Benchmark for alpha-Cu2V2O7

Density
- calculated, HSE06: 3.95 g/cm³
- calculated, r2SCAN: 4.03 g/cm³
- calculated, r2SCANh: 4.05 g/cm³
- calculated, r2SCAN+U: 4.01 g/cm³
- lab: 3.969 g/cm³ (α, single crystal, measured density)

Band gap
- calculated, r2SCAN+U: 1.40 eV
- calculated, r2SCAN: 1.38 eV
- calculated, HSE06: 3.45 eV
- calculated, r2SCANh: 2.81 eV
- lab: 2.13 eV (powder, diffuse reflectance)

Volume
- calculated, HSE06: 13.03 Å³/atom
- calculated, r2SCAN+U: 12.83 Å³/atom
- calculated, r2SCANh: 12.72 Å³/atom
- calculated, r2SCAN: 12.77 Å³/atom
- lab: 12.67 Å³/atom (diffraction)
- lab: 12.71 Å³/atom (diffraction)